DFT results

Q: What does r2SCAN0 give for In at the Mg position (InMg) in wurtzite-derived Mg2PN3 (sublattice concentration 1/16)?
A: The computed largest energy gap near the Fermi level is 2.893 eV, the computed highest occupied to lowest unoccupied eigenvalue gap is 2.008 eV, the M_tot per cell is 1 μB and the maximum atom-resolved spin moment is 0.167 μB.
Measurements on undoped Mg2PN3 (Cmc21) find a band gap of 5.3 eV (powder, N K-edge X-ray emission and absorption spectroscopy).

Q: What does r2SCAN give for NiO (space group R-3m)?
A: The computed largest energy gap near the Fermi level is 2.371 eV and the computed highest occupied to lowest unoccupied eigenvalue gap is 2.371 eV.
In experiments on it, the band gap is 4.0 eV (powder, O K-edge x-ray emission and absorption).

Task: estimate the HSE06 result for Na6Ca3Ge3Se2Br16 (space group P1) (close pair).
Answer: computed largest energy gap near the Fermi level 2.903 eV, computed highest occupied to lowest unoccupied eigenvalue gap 2.903 eV and E(pair) − E(isolated defects) -1.329 eV

Task: estimate the r2SCANh result for Se at the O position (SeO) (site 1 of 2) in YbK2CsP2O8 (space group P-3m1) (sublattice concentration 1/16) (remark: 4f levels left out).
Answer: computed largest energy gap near the Fermi level 5.022 eV and computed highest occupied to lowest unoccupied eigenvalue gap 5.022 eV

Q: What does HSE06 give for Bi at the As position (BiAs) in HfBaAs2O8 (space group P-3) (16.7% Bi doping)?
A: The computed largest energy gap near the Fermi level is 3.805 eV and the computed highest occupied to lowest unoccupied eigenvalue gap is 3.805 eV.

Q: What does HSE06 give for Al at the Sn position (AlSn) in SnPb4S4Se (space group C2) (sublattice concentration 1/5) (remark: doubtful: the cells may differ in a second way, such as a distortion that only some of them made, so their differences needn't come from the stated change)?
A: The computed largest energy gap near the Fermi level is 0.868 eV.

Q: What does HSE06 give for Cd at the Al position (CdAl) (site 2 of 2) in AlScN2 (space group P2/m) (sublattice concentration 1/6) (remark: doubtful: the run may have ended in a false, metastable or unconverged electronic or spin state)?
A: The computed largest energy gap near the Fermi level is 1.934 eV, the M_tot per cell is 0.000 μB and the maximum atom-resolved spin moment is 0.000 μB.

Task: estimate the HSE06 result for a neutral Al vacancy defect (VAl) (next to 4 P) in Al2Ga2P3As (space group P3m1) (32 atoms per supercell) (remark: doubtful: the moment doesn't fit the electron count, so bands are partly filled on this k-mesh).
Answer: computed largest energy gap near the Fermi level 1.218 eV, computed highest occupied to lowest unoccupied eigenvalue gap 0.000 eV, M_tot per cell 1.5 μB and maximum atom-resolved spin moment 0.316 μB

Task: estimate the r2SCAN+rVV10 result for Hg substituting for In in InAl3As2Sb2 (space group Cm) (1 in 4).
Answer: computed largest energy gap near the Fermi level 0.779 eV and computed highest occupied to lowest unoccupied eigenvalue gap 0.000 eV

Task: estimate the PBEsol result for Ru at the Sn position (RuSn) in SnCaO3 (space group R-3) (sublattice concentration 1/8).
Answer: computed largest energy gap near the Fermi level 1.299 eV and computed highest occupied to lowest unoccupied eigenvalue gap 0.236 eV
Measurements on undoped SnCaO3 (R-3) find a band gap of 4.4 eV (powder, optical absorption).

Q: What does HSE06 give for Sn8Pb8Se4SbTe11 (space group R3m)?
A: The computed largest energy gap near the Fermi level is 0.259 eV and the computed highest occupied to lowest unoccupied eigenvalue gap is 0.000 eV.

Task: estimate the r2SCAN+SOC result for stannite ZnCu2GeSe4 (space group I-42m).
Answer: computed largest energy gap near the Fermi level 0.207 eV and computed highest occupied to lowest unoccupied eigenvalue gap 0.051 eV
Measurements on ZnCu2GeSe4 (phase not stated) find a band gap of 1.63 eV (direct).